C8H30N4O12P4 (P-1): calculated and measured properties

Volume
- calculated, r2SCAN+rVV10: 7.67 Å³/atom
- measured: 7.98 Å³/atom (298 K, diffraction)